Simulation summary

- orthorhombic calcium titanium oxide (No. 62): r²SCAN electron effective mass 0.77 mₑ
- tetragonal BiOCl (P4/nmm), at 4 GPa: PBE+D3(BJ) calculated band gap 2.7 eV; vs measured: BiOCl (matlockite (PbFCl type), P4/nmm) at ambient pressure: band gap = 3.4 eV (approximate)
- CuZn2O3 (Cm): GGA-PBEsol (remark: doubtful) density of states within about 0.4 eV of the Fermi energy 0.484 states/eV per atom, spin polarisation near the Fermi level -13.98 %
- Pb4AsTe2Br (P1), P1 order: PET-OMAD-S (machine-learned potential) K0 37 GPa
- Cu2O (Pn-3m), -1.2% biaxial strain in the (110) plane: PBE0 calculated band gap 2.8 eV; vs measured: unstrained Cu2O (cuprite, Pn-3m): band gap = 2.1 eV
- HfV3Si4 (Pm): PET-OMAD-S (machine-learned potential) heat of formation -0.6 eV atom⁻¹
- CrTi2HfN4 (Pmmm), -1% biaxial strain in the (001) plane: MACE-MPA-0 (machine-learned potential) strain energy 2.443 meV atom⁻¹, mean in-plane stress σ∥ (positive = tensile) -4.049 GPa
- CuCdNiF6 (No. 163): r²SCAN net spin moment 0.3 μ_B/atom
- 24R-SiC (R3m), -2.4% biaxial strain in the (0001) plane: GGA-PBE strain energy 23.19 meV atom⁻¹, mean in-plane stress σ∥ (positive = tensile) -15.35 GPa
- AlB2-type tantalum diboride: r2SCAN+rVV10 volume 9 Å^3/atom; vs measured: volume = 8.93 Å³/atom (diffraction)
- cubic cadmium sulphide (No. 216), -3% uniaxial strain parallel to [001]: PBEsol+D3(BJ) calculated band gap 1.2 eV; vs measured: unstrained CdS (sphalerite, F-43m): band gap = 2.4 eV
- ordered MnS0.5Se0.5 (No. 156): PET-OMat-S (machine-learned potential) (remark: not the ground state) K0 52 GPa
- NbV4Si3 (No. 140), +1.2% biaxial strain parallel to (001): r²SCAN (remark: doubtful) strain energy 5.458 meV atom⁻¹
- MgCuSe2 (No. 156), +4.5% [11-20]/[0001] shear strain: PW91 (remark: doubtful: it includes the strain energy of another functional's geometry) strain energy 1.116 meV atom⁻¹
- ZrPdNi2Si4 (Pm), +3% biaxial strain in the (001) plane: r²SCAN volume 14 Å^3/atom
- ordered Sn0.5Ge0.5 (No. 216): MACE-MPA-0 (machine-learned potential) K0 52 GPa
- CsAgFCl (No. 123): GGA-PBE calculated direct band gap 0.917 eV
- Mn2CuAl (Pmmm), +2.25% shear strain between [010] and [100]: GGA-PBEsol calculated band gap 0.0 eV
- RuCoPd2Si8 (P4mm), +3% biaxial strain in the (001) plane: GGA-PBEsol calculated band gap 0.0 eV
- MnHg (Pm-3m), on the lattice of MnZn: GGA-PBE density of states within about 0.2 eV of the Fermi energy 0.775 states/eV per atom, mean Fermi velocity ⟨vF⟩ 2.807 10⁵ m/s, spin polarisation near the Fermi level -48.03 %, largest on-site spin moment 2.658 μB
- anatase titania, -3% biaxial strain parallel to (001): r2SCAN0 calculated band gap 5.1 eV; vs measured: unstrained TiO2 (anatase, I41/amd): band gap = 3.27 eV (powder, UV-Vis diffuse reflectance)
- CoRuSi2Ge2 (No. 166): PET-OMat-S (machine-learned potential) (remark: without LO-TO splitting) ω_max(Γ) 303 cm⁻¹
- Cd3PbS2Se2 (No. 6): GLLB-SC mh* (harmonic average over directions) 0.977 mₑ
- Ga2NCl (P-6m2): MACE-MPA-0 (machine-learned potential) (remark: doubtful: it includes the strain energy of another functional's geometry) heat of formation -0.4 eV atom⁻¹
- In2Ga2N3As (No. 156): r2SCAN+D3(BJ) (remark: doubtful: the k-mesh, or the interpolation on it, may be too coarse) density of states within about 0.2 eV of the Fermi energy 0.151 states/eV per atom
- Li2CdMn3O8 (No. 166), +3% biaxial strain parallel to (11-20): r²SCAN largest on-site spin moment 2.629 μB
- ordered Ge0.75Si0.25O2 (No. 12): PET-OMAD-S (machine-learned potential) volume 9 Å^3/atom
- SnWSe4 (No. 10), at p = 3 GPa: rev-vdW-DF2 density of states within about 0.2 eV of the Fermi energy 0.397 states/eV per atom
- LiBiCr4O8 (No. 119), +1.2% uniaxial strain parallel to [100]: SevenNet-l3i5 (machine-learned potential) (remark: doubtful) strain energy 0.476 meV atom⁻¹, uniaxial tensile stress (negative in compression) 1.061 GPa
- ordered Ta0.5Nb0.5N (No. 187), -2% biaxial strain parallel to (0001): PET-OMAD-S (machine-learned potential) volume 10 Å^3/atom
- GeBi2Te4 (I-4m2): GGA-PBE heat of formation -0.1 eV atom⁻¹; vs measured: GeBi2Te4 (R-3m): formation enthalpy = -114 kJ/mol
- elpasolite Cs2NaYBr6 (No. 225): GGA-PBEsol a 11.23 angstrom, density 4.024 g/cm³, mean nearest-neighbor separation 3.007 angstrom; vs measured: a = 11.305 Å (diffraction); Cs2NaYBr6 (Fm-3m): density = 3.9 g/cm³ (Ce-doped)